Calculated properties

Task: estimate the r2SCAN result for CoPtNi2 (space group I-4m2) (remark: doubtful).
Answer: N(E) within ~0.2 eV of EF 0.998 states/eV per atom and avg. Fermi velocity vF 2.898 10⁵ m/s

Task: estimate the HSEsol result for Ba2Au (space group I4/mcm, No. 140).
Answer: N(E) within ~0.2 eV of EF 0.865 states/eV per atom

Q: What does PBEsol give for the (11-20) surface of Ni5Cu (space group P-6m2) (4.9 Å film)?
A: The N(E) within ~0.2 eV of EF is 1.764 states/eV per atom, the degree of spin polarisation around EF is -78.00 % and the largest atomic spin magnetic moment is 0.763 μB.

Task: estimate the r²SCAN+SOC result for Zr3Ir2RhGa3 (space group P-62m, No. 189).
Answer: N(E) within ~0.2 eV of EF 0.484 states/eV per atom

Q: What does r2SCAN give for Fe2PtNi(100) surface (space group I-4m2, No. 119) (5.5 Å thick layer)?
A: The N(E) within ~0.2 eV of EF is 0.682 states/eV per atom, the degree of spin polarisation around EF is -54.49 % and the largest atomic spin magnetic moment is 3.229 μB.

Q: What does r2SCAN give for RuCo4Ni(110) surface (space group Amm2, No. 38) (4.3 Å thick layer)?
A: The N(E) within ~0.2 eV of EF is 0.781 states/eV per atom, the degree of spin polarisation around EF is -59.59 % and the largest atomic spin magnetic moment is 2.165 μB.

Task: estimate the AM05 result for VMo8(110) surface (space group I4/mmm, No. 139) (13.2 Å thick layer).
Answer: N(E) within ~0.2 eV of EF 0.728 states/eV per atom

Q: What does MS-PBEl give for plutonium monobismuthide (PuBi) (space group Fm-3m, No. 225) (remark: not the ground state)?
A: The N(E) within ~0.2 eV of EF is 3.604 states/eV per atom, the avg. Fermi velocity vF is 0.816 10⁵ m/s, the degree of spin polarisation around EF is 94.72 % and the largest atomic spin magnetic moment is 5.105 μB.
When it is measured, the ordered moment is 0.5 μB (for Pu).

Q: What does MS0 give for YNi2Zn4 (space group I4/mmm, No. 139)?
A: The N(E) within ~0.2 eV of EF is 0.450 states/eV per atom.

Q: What does PBEsol give for the (10-10) surface of ZrNiGe (space group P63mc) (14.1 Å film)?
A: The N(E) within ~0.2 eV of EF is 0.539 states/eV per atom.

Q: What does PBEsol give for the (100) surface of Ta3WMo2 (space group Cmmm) (4.6 Å film)?
A: The N(E) within ~0.2 eV of EF is 1.297 states/eV per atom.

Q: What does PBEsol+D3(BJ) give for an isolated sheet of tin sesquiselenide (Sn2Se3) (space group R-3m, No. 166) (1-layer)?
A: The N(E) within ~0.2 eV of EF is 0.397 states/eV per atom.

Q: What does PBEsol give for PdSbF6(001) surface (space group Fm-3m, No. 225) (4.2 Å thick layer)?
A: The N(E) within ~0.2 eV of EF is 0.537 states/eV per atom.

Q: What does r²SCAN+SOC give for SmTl3 (space group Pm-3m, No. 221)?
A: The N(E) within ~0.2 eV of EF is 1.133 states/eV per atom, the largest atomic spin magnetic moment is 5.400 μB and the largest orbital moment magnitude on any atom is 0.736 μB.

Task: estimate the r²SCAN+D3(BJ)-ATM result for the (100) surface of Au4Ag5In (space group C2/m) (7.2 Å film) (remark: doubtful).
Answer: N(E) within ~0.2 eV of EF 0.228 states/eV per atom

Task: estimate the BEEF-vdW result for the (100) surface of AgCuSn (space group I4/mmm) (8.2 Å film) (remark: doubtful: the cells may differ in a second way, such as a distortion that only some of them made, so their differences needn't come from the stated change).
Answer: N(E) within ~0.2 eV of EF 0.381 states/eV per atom

Task: estimate the optB88-vdW result for the (11-20) surface of SrPd2Al (space group R-3m) (8.7 Å film).
Answer: N(E) within ~0.2 eV of EF 0.512 states/eV per atom

Q: What does PBEsol give for a (11-20) film of Ni2Ga2Al (about 8 Å thick (on the ordered crystal's own axes))?
A: The N(E) within ~0.2 eV of EF is 0.427 states/eV per atom.

Q: What does PBEsol give for a (100) film of RuRh4Pt4 (about 8 Å thick (on the ordered crystal's own axes), with Ni for the outermost Pt)?
A: The N(E) within ~0.2 eV of EF is 1.629 states/eV per atom.

Q: What does HISS give for Nb2MoGa2(101) surface (space group P4/mbm, No. 127) (9.3 Å thick layer)?
A: The N(E) within ~0.2 eV of EF is 0.446 states/eV per atom.

Task: estimate the r²SCAN+SOC result for the (001) surface of Hf4TaN4 (space group I4/m) (9.1 Å film).
Answer: N(E) within ~0.2 eV of EF 0.285 states/eV per atom

Q: What does LDA give for NbNi3 (space group P6_3/mmc, No. 194)?
A: The N(E) within ~0.2 eV of EF is 0.574 states/eV per atom.

Task: estimate the LDA result for Ti5Fe4Ga (space group P4/mmm).
Answer: N(E) within ~0.2 eV of EF 0.657 states/eV per atom

Task: estimate the LDA result for Ti4C2PSe(11-20) surface (space group P-6m2, No. 187) (8.0 Å thick layer).
Answer: N(E) within ~0.2 eV of EF 0.476 states/eV per atom

Task: estimate the r2SCAN result for CaIrGaAl(11-20) surface (space group R3m, No. 160) (8.5 Å thick layer).
Answer: N(E) within ~0.2 eV of EF 0.677 states/eV per atom

Task: estimate the MVS result for MgRuNiAl(110) surface (space group F-43m, No. 216) (12.6 Å thick layer) (remark: doubtful).
Answer: N(E) within ~0.2 eV of EF 0.617 states/eV per atom

Q: What does r2SCAN give for K3Sb2(110) surface (space group C2/c, No. 15) (12.9 Å thick layer)?
A: The N(E) within ~0.2 eV of EF is 0.714 states/eV per atom.

Task: estimate the r²SCAN+SOC result for the (100) surface of LaPdGa2Si (space group Imm2) (6.3 Å film).
Answer: N(E) within ~0.2 eV of EF 0.623 states/eV per atom

Q: What does r2SCAN give for the (111) surface plane of dinickel silicide (Ni2Si) (space group Fm-3m, No. 225) (6.1 Å thick layer)?
A: The N(E) within ~0.2 eV of EF is 0.297 states/eV per atom.

Task: estimate the HSE06 result for TiCoP(001) surface (space group Pnma, No. 62) (13.5 Å thick layer).
Answer: N(E) within ~0.2 eV of EF 0.286 states/eV per atom

Task: estimate the HSE06 result for Ti3Ni5(110) surface (space group P4/mmm, No. 123) (6.5 Å thick layer).
Answer: N(E) within ~0.2 eV of EF 0.440 states/eV per atom

Q: What does HSE06 give for PtNi3Si4(010) surface (space group P2_1/m, No. 11) (5.1 Å thick layer)?
A: The N(E) within ~0.2 eV of EF is 0.315 states/eV per atom.